PET-OMAD-S (machine-learned potential) run on monoclinic AgCuZr4 (C2/m, No. 12) finished: volume = 19.7 Å³ per atom
PET-MAD-S 1.6 (machine-learned potential) run on cubic ordered SrHf0.5Ti0.5O3 (Fm-3m, No. 225), biaxial ε∥ = +1.6%, (001) plane finished: energy relative to the unstrained cell = 7.501 meV/atom, mean in-plane stress, positive in tension = 5.648 GPa
CHGNet 0.3.0 (machine-learned potential) run on cubic Fe7Ni (Im-3m, No. 229) finished: volume = 11.6 Å³ per atom
rSCAN run on GaAlBN3 (P3m1) finished: hole mass (harmonic mean over directions) = 0.654 m_e
GGA-PBE run on yttrium iodide, 2D slab, cell parameters taken from BiI3 finished: ionization potential = 6.69 eV
rev-vdW-DF2 run on PbSnO3 (P4mm) finished: density = 8.879 g/cm³, mean distance to the nearest neighbour = 2.152 Å, lattice constant a = 4.102 Å, mean distance from the Sn site to its first shell of neighbours = 2.018 Å [measured: PbSnO3 (phase not stated): density = 8.1 g/cm³]
GGA-PBEsol run on tetragonal Br4Cu2Hg (I-42m, No. 121) finished: volume = 26.6 Å³ per atom
PET-OMAD-S (machine-learned potential) run on trigonal magnesium silicon nitride (P3m1, No. 156) finished: lowest optical phonon at the zone centre (negative if imaginary) = 196.6 cm⁻¹
GGA-PBEsol run on orthorhombic PdPtSi2 (Pmc21, No. 26), biaxial ε∥ = +2%, (001) plane finished: lattice constant a = 3.612 Å, lattice constant b = 6.130 Å, lattice constant c = 5.463 Å, density = 9.821 g/cm³, mean distance to the nearest neighbour = 2.428 Å, shortest distance from Pt to its first shell of neighbours = 2.415 Å
PET-OMat-S (machine-learned potential) run on rhombohedral zinc silicon nitride (R-3m, No. 166) finished: elastic constant C44 = 24.07 GPa, Poisson's ratio (Hill average) = 0.342, longitudinal speed of sound in a polycrystal = 7.524 km/s, transverse speed of sound in a polycrystal = 3.688 km/s, elastic Debye temperature = 597.4 K
rev-vdW-DF2 run on Sn4C3Ge (P3m1), -1% uniaxial strain along [1-100] finished: density of states within about 0.2 eV of the Fermi level = 0.248 states/eV per atom, energy relative to the unstrained cell = 0.466 meV/atom, uniaxial stress, positive in tension = -1.184 GPa
GGA-PBEsol run on wurtzite CdS (P63mc), -2.4% uniaxial strain along [11-20] finished: volume = 24.6 Å³ per atom [measured: unstrained CdS (P63mc): volume = 25.12 Å³/atom (diffraction)]